Simulation summary

silver chromium disulfide (R3m, #160), (11-20)-oriented surface, 5.2 Å thick by DFT-PBE => net magnetic moment 0.75 μB/atom
CoCu (P63/mmc), (10-10) surface, 4.3 Å film by RPBE => net magnetic moment 0.88 μB/atom
vanadium(IV) selenide (P-3m1, #164) by PBE+D3(BJ) (remark: not the ground state) => net magnetic moment 0.15 μB/atom
AgCo (R-3m, #166) by BLYP => net magnetic moment 0.83 μB/atom
Fe2Ni3, (100)-cut slab, parent-cubic {211} orientation, with a thickness of about 7 Å by PW91 => net magnetic moment 1.51 μB/atom
inverse Heusler Mn2RuSi (F-43m, #216), (110)-oriented surface, 4.0 Å thick by DFT-r2SCAN => net magnetic moment 2.00 μB/atom
F4InTi (P-43m, #215), (110)-oriented surface, 7.2 Å thick by DFT-PBEsol => net magnetic moment 0.17 μB/atom
ilmenite nickel titanium oxide (R-3, #148) by DFT (LDA) => net magnetic moment 0.40 μB/atom; vs expt.: saturation moment per atom 0.446 μB (in a saturating field, 1.5 K, pulsed-field magnetisation)
α-manganese monosulfide (Fm-3m, #225) by revPBE (remark: not the ground state) => net magnetic moment 2.31 μB/atom
InCr3O4Cl4 (Pmm2) by r2SCAN+rVV10 => net magnetic moment 0.75 μB/atom
Co2Sb (P4/nmm), (100) surface, 7.4 Å film by DFT (LDA) => net magnetic moment 0.68 μB/atom
O8TiV3 (Immm, #71), (010)-oriented surface, 9.7 Å thick by DFT-PBEsol => net magnetic moment 0.25 μB/atom
CSTl2V (P-6m2, #187) by DFT (LDA) => net magnetic moment 0.15 μB/atom
CO2V2 (I-4m2, #119), 2D sheet, N = 2 layers by PBE+D3(BJ) => net magnetic moment 0.15 μB/atom
MnFePtCo (P4mm), (110) surface, 4.1 Å film by DFT-r2SCAN => net magnetic moment 2.38 μB/atom
CoFe, (010) film, about 10 Å thick ({110} on the underlying cubic axes), with Cu for the outermost Fe by DFT-PBEsol => net magnetic moment 1.65 μB/atom
IrO3Ti (R3c, #161) by DFT-PBE => net magnetic moment 0.20 μB/atom
Co2Fe2Mn (Imm2, #44) by DFT (LDA) (remark: doubtful) => net magnetic moment 0.35 μB/atom
MnTe (P63/mmc), (11-20) surface, 4.1 Å film by DFT-PBEsol (remark: not the ground state) => net magnetic moment 2.12 μB/atom
TaMnGe4 (C2/m), (100) surface, 8.2 Å film by DFT-PBEsol => net magnetic moment 0.30 μB/atom
Mn3Fe2Pt3Ni4 (Pm) by DFT-PBEsol (remark: not the ground state) => net magnetic moment 1.31 μB/atom
nickel by DFT-r2SCAN => net magnetic moment 0.73 μB/atom; vs expt.: saturation moment per atom 0.606 μB (fcc, 0 K)
alpha-manganese sulphate by DFT-PBEsol => net magnetic moment 0.83 μB/atom
Pt2Mo-type Ni2V (Immm, #71), (010)-oriented surface, 5.3 Å thick by DFT-PBEsol => net magnetic moment 0.33 μB/atom